Computed values

tetragonal ScZr$_3$As$_4$ (scandium zirconium arsenide) in P4/mmm by PBEsol, Reuss's bound at 300 K => B$_R$ (300 K, PBEsol) 115 GPa
orthorhombic Cr$_2$OCl$_2$ in Fddd by HSE06 => calculated E$_g$ 4.0 eV
hexagonal KTcAgH$_9$ (potassium technetium silver hydride) in P$\bar{6}$m2 by r2SCAN => net magnetic moment μ 0.0 μ_B/atom
tetragonal KTl$_2$Ag$_3$S$_3$ (potassium thallium silver sulfide) in P4/nmm by HSE06 => calculated E$_g$ 1.4 eV
monoclinic BiTlSeI$_2$ in P2$_1$/m by rev-vdW-DF2 => theoretical density 6.57 g/cm³, energy above the lowest-energy combination of other phases 27 meV atom⁻¹
trigonal CrMnAs$_2$ (chromium manganese arsenide) in P$\bar{3}$m1 by PBE => ΔE$_f$ -0.2 eV/atom
tetragonal Mn-Ni-Al-Sn compound Mn$_2$Ni$_4$AlSn in P4/mmm by r2SCAN => ΔE$_f$ -0.4 eV/atom
IrSbP in P21212 by r2SCAN => theoretical density 10.22 g/cm³, energy above the lowest-energy combination of other phases 63 meV atom⁻¹, cohesive energy E$_c$ 4.92 eV/atom
monoclinic Al$_2$Se$_3$ (aluminum selenide) in Cc by r2SCAN => ΔE$_f$ -1.0 eV/atom; vs measured: formation enthalpy -569 kJ/mol (298 K, thermochemical tables)
Cs2NaGaBi2 in Ibam by PBE => ΔE$_f$ -0.4 eV/atom
rhombohedral La$_2$Co$_2$As (lanthanum cobalt arsenide) in R$\bar{3}$m by PBE => theoretical density 6.71 g/cm³, energy above the lowest-energy combination of other phases 91 meV atom⁻¹, cohesive energy E$_c$ 4.88 eV/atom, electronic DOS g(E$_F$) 0.56 per eV per atom
trigonal Si$_2$C$_8$P$_2$O$_8$ in P3 by r2SCAN+rVV10 => theoretical density 2.05 g/cm³, energy above the lowest-energy combination of other phases 116 meV atom⁻¹, cohesive energy E$_c$ 6.52 eV/atom, electronic DOS g(E$_F$) 0.00 per eV per atom
monoclinic NaSbTeSe in Pm by r2SCAN+rVV10 => theoretical density 4.91 g/cm³, energy above the lowest-energy combination of other phases 5 meV atom⁻¹, cohesive energy E$_c$ 2.92 eV/atom
CuPt-ordered GaInP$_2$ by r2SCAN+rVV10 => ΔE$_f$ -0.4 eV/atom
rhombohedral Ni$_3$Tl$_2$S$_2$ (nickel thallium sulfide) in R$\bar{3}$m by r2SCAN => average volume per atom 17 Å^3/atom
tetragonal CoGeS$_3$ in P4$_2$/mcm by r2SCAN => ΔE$_f$ -0.4 eV/atom
TiRhBi in F-43m by r2SCAN => ΔE$_f$ -0.6 eV/atom
hexagonal LiRhSi (lithium rhodium silicide) in P6$_3$/mmc by r2SCAN => ΔE$_f$ -0.6 eV/atom
rhombohedral Li$_5$TlS$_4$ (lithium thallium sulfide) in R$\bar{3}$m by r2SCAN => net magnetic moment μ 0.0 μ_B/atom
tetragonal Cs$_2$Cu$_2$Cl$_5$ (cesium copper chloride) in P4/mmm by r2SCAN+rVV10 => average volume per atom 26 Å^3/atom
rhombohedral HgHfB$_2$O$_6$ in R$\bar{3}$ by r2SCAN => theoretical density 7.34 g/cm³, energy above the lowest-energy combination of other phases 19 meV atom⁻¹, cohesive energy E$_c$ 6.13 eV/atom
triclinic BiNa$_2$O$_2$Cl in P$\bar{1}$ by HSE06+D3 => ΔE$_f$ -1.6 eV/atom
hexagonal LuGaS$_2$ (lutetium gallium sulfide) in P6$_3$/mmc by HSE06 => ΔE$_f$ -1.4 eV/atom
orthorhombic Ba$_2$Mn$_3$FeSb$_4$ (barium manganese iron antimonide) in Cmme by r2SCAN => average volume per atom 28 Å^3/atom